Computed values

H2NiO2 in P-3m1 was studied in DFT-LDA, where its net moment equals 0.4 μB per atom. Within DFT (PBE), Hf5N6Zr in P-6m2 (biaxially strained by -3.6% in the (11-20) plane, cell otherwise fixed) is found to have a density of states within about 0.4 eV of the Fermi level of 0.214 states/eV per atom and a mean in-plane stress, positive in tension of -28.02 GPa. Within DFT (PBEsol), AlCCrTi in P-6m2 (P3m1-ordered, unlike-pair fraction 0%) is found to have a density of states within about 0.4 eV of the Fermi level of 0.598 states/eV per atom and an energy relative to the P63mc order of 32.83 meV/atom. Within DFT-LDA, Al2Ga2InN5 in R3m (+2% (0001) biaxial strain) is found to have a lattice constant a of 3.034 Å, a lattice constant c of 36.44 Å, a density of 6.486 g/cm³, a mean distance to the nearest neighbour of 2.105 Å, a shortest distance from In to its first shell of neighbours of 2.258 Å and a longest distance from In to its first shell of neighbours of 2.266 Å. Within DFT (PBEsol), Sn2Ge5Si in I-42m is found to have a calculated band gap of 0.0 eV. Within DFT (PBE), SSb2Zn4 in P4/mmm is found to have a density of 5.421 g/cm³, a mean distance to the nearest neighbour of 2.713 Å, a lattice constant a of 5.514 Å, a lattice constant c of 5.411 Å and a mean distance from the Sb site to its 6 nearest neighbours of 2.740 Å. Within RPBE+D3, a two-dimensional (2D) nanosheet of InSbSeTe2 (lattice fixed to that of BiSbSeTe2) is found to have a calculated band gap of 0.6 eV. BGaN2 in P3m1 (+0.8% (0001) biaxial strain) was studied in r2SCAN meta-GGA, where its lattice constant a equals 2.909 Å, its lattice constant c equals 14.34 Å, its density equals 5.147 g/cm³, its mean distance to the nearest neighbour equals 1.672 Å, its shortest distance from B to its first shell of neighbours equals 1.501 Å and its longest distance from B to its first shell of neighbours equals 1.532 Å. PTa in P-6m2 (-1.2% (0001) biaxial strain) was studied in DFT (PBE), where its calculated band gap equals 0.0 eV. Measurements on unstrained PTa (I41md) find a band gap of 0 eV (metallic, no gap). B1 PbSe was studied in GW (G0W0 from PBE), where its calculated smallest direct gap equals 0.726 eV. As measured, PbSe (Fm-3m) has a smallest direct gap of 0.29 eV (rocksalt, 300 K, direct). Within SevenNet-l3i5 (machine-learned potential), ordered ZnS0.75Se0.25 in P3m1 is found to have a volume of 21 Å³ per atom. A two-dimensional (2D) nanosheet of NbS8Sn3 was studied in revPBE, where its density of states within about 0.2 eV of the Fermi level equals 0.364 states/eV per atom. Within SCAN, MnSe in I-4m2 (-2% biaxial strain in the (110) plane) is found to have a net moment of 0.0 μB per atom. CdMn2Te4Zn in R3m (+1.6% uniaxial deformation along [11-20], cell otherwise fixed) was studied in DFT (PBE) (remark: doubtful), where its mean electron mass equals 0.80 electron masses. CuZr in Cm was studied in SCAN, where its density of states within about 0.2 eV of the Fermi level equals 0.915 states/eV per atom. As4Ba3Cd2 in C2/m (-0.5% (100) biaxial strain) was studied in DFT (PBE), where its energy relative to the unstrained cell equals 0.447 meV/atom and its mean in-plane stress, positive in tension equals -0.433 GPa. Within DFT (PBE), ordered HfS1.75Se0.25 in R3m is found to have a bulk modulus of 42 GPa. A two-dimensional (2D) nanosheet of Ge4S2SeTe was studied in SCAN (remark: doubtful: it relaxed to a cell whose proportions differ from the given one's by over 8%), where its ionization potential equals 4.8 eV. Cs2Li2O4Si in P-1 (-3.6% (100) biaxial strain) was studied in DFT (PBE), where its calculated smallest direct gap equals 4.278 eV. Within DFT (PBEsol), Sr2FeVO6 in P4/mmm is found to have a net moment of 0.3 μB per atom. AlAsGaP in R3m was studied in r2SCAN meta-GGA, where its hole mass (harmonic mean over directions) equals 0.258 m_e. BiLiO3 in R-3c (lattice fixed to that of LiNbO3) was studied in HSE06 hybrid DFT, where its calculated smallest direct gap equals 2.555 eV. Experiment gives unstrained BiLiO3 (Pccn) an optical gap of 1.63 eV (diffuse reflectance). Within PBE+U, F3MnOTl in P21 is found to have a largest spin moment on one atom of 4.290 μB. A sheet of CdI2 (-1% biaxial strain in its plane) was studied in DFT-LDA, where its calculated smallest direct gap equals 2.633 eV.